When Ti3C2F in P-4m2 is calculated with PET-OMat-S (machine-learned potential), the average volume per atom is 11.6 A^3/atom.

We ran PET-OMat-S (machine-learned potential) on In2GaAlSb4 in R3m and found that its formation energy is -0.11 eV per atom.

We ran LAK on Sn₂Ag₅Hf in No. 25 and found that its near-Fermi-level density of states (DOS, window half-width ≈ 0.2 eV) is 0.376 states/eV per atom.

We ran r2SCAN meta-GGA on MoW₂O₉ in No. 65 and found that its average volume per atom is 15.0 A^3/atom.

When Sn₂CoLi₆ in No. 189 is calculated with DFT (PBEsol), the density is 3.659 g/cm³, the nearest-neighbor distance averaged over all atoms is 2.723 Å, the unit cell dimension a is 7.905 Å, the unit-cell edge length c is 2.835 Å and the avg. NN distance at the Sn site (11 neighbors) is 2.900 Å.

When rock-salt iron(II) oxide is calculated with revPBE, the net magnetization is 2.00 μB/atom.

When AlMo₄C₃ in No. 194 (on the lattice of Nb4AlC3) is calculated with r2SCAN meta-GGA, the calculated Eg is 0.00 eV.

We ran r2SCAN meta-GGA on BiBa₂ScO₆ in No. 225 (P4/mmm order with 100% unlike pairs) (remark: doubtful) and found that its electron effective mass is 0.53 mₑ.

When ZrRbCsF₆ in No. 164 is calculated with rSCAN, the calculated smallest direct gap is 7.678 eV.

When Re₂Sn₂S₇Se in No. 156 is calculated with PET-MAD-S 1.6 (machine-learned potential) (remark: doubtful: it includes the strain energy of another functional's geometry), the formation energy is -0.20 eV per atom.

When BaSrTi₂O₆ (BST50) in No. 8 is calculated with SevenNet-l3i5 (machine-learned potential), the average volume per atom is 12.9 A^3/atom.

We ran DFT (PBE) on SnGeO₄ in No. 109 (remark: doubtful) and found that its mean high-frequency relative permittivity is 4.807 and its n_avg (long-wavelength limit, mean over directions) is 2.192.

We ran DFT (PBE) on ZrTi6Co3Pt18 in P-3m1 and found that its net magnetization is 0.09 μB/atom.

When TaLaO₂S₂ in No. 166 is calculated with DFT (PBEsol), the average volume per atom is 17.1 A^3/atom.

Measurements on unstrained NiSb (P63/mmc) find a volume of 17.22 Å³/atom (diffraction). We ran r2SCAN meta-GGA on breithauptite (nickel antimonide) in No. 194 (-2% biaxial strain in the (0001) plane) and found that its average volume per atom is 16.7 A^3/atom.

Experiment gives GeTe (rhombohedral, R3m) at ambient pressure a highest zone-centre phonon of 140 cm⁻¹ (A1 mode, Raman). When α-germanium telluride in No. 160 (at 6 GPa) is calculated with r2SCAN meta-GGA (remark: without LO-TO splitting), the ω_max(Γ) is 134 cm⁻¹.

We ran SevenNet-l3i5 (machine-learned potential) on ZrSi2O6 in C222 (at 2 GPa) and found that its average volume per atom is 17.2 A^3/atom.

We ran DFT (PBE) on PbAg₄SrO₄ in No. 5 (-3% biaxial strain in the (010) plane) and found that its longest Ag bond length in the first coordination shell is 2.094 Å and its strain component in the direction normal to (010) is 5.062 %.

We ran DFT (PBE) on Heusler FeCo2Ge in Fm-3m and found that its average Fermi velocity is 2.697 10⁵ m/s and its maximum local spin moment is 2.802 μB.

We ran DFT (PBEsol) on MnS (manganese sulfide) in No. 194 (remark: doubtful) and found that its near-Fermi-level density of states (DOS, window half-width ≈ 0.2 eV) is 0.111 states/eV per atom.

As measured, Co2TiO4 (alloy, Fd-3m) has an ordered moment of 2.11 μB (for Co, 1.6 K, neutron powder diffraction). We ran DFT (PBEsol) on spinel Co2TiO4 in Fd-3m (remark: doubtful) and found that its near-Fermi-level density of states (DOS, window half-width ≈ 0.4 eV) is 0.671 states/eV per atom and its maximum local spin moment is 2.455 μB.

When AgKBr₂ in No. 164 (+1.5% biaxial strain in the (0001) plane) is calculated with PBE+D3(BJ), the ε(0) is 8.5.

We ran DFT (PBEsol) on VMgAsO₆ in No. 8 (+1.5% uniaxial strain along [001]) and found that its electron effective mass is 2.84 mₑ.

We ran rev-vdW-DF2 on ZrSi₃C₄ in No. 25 and found that its density is 3.398 g/cm³, its nearest-neighbor distance averaged over all atoms is 1.755 Å, its unit cell dimension a is 3.239 Å, its b lattice parameter is 5.672 Å, its unit-cell edge length c is 5.947 Å and its avg. NN distance at the Zr site (3 neighbors) is 2.068 Å.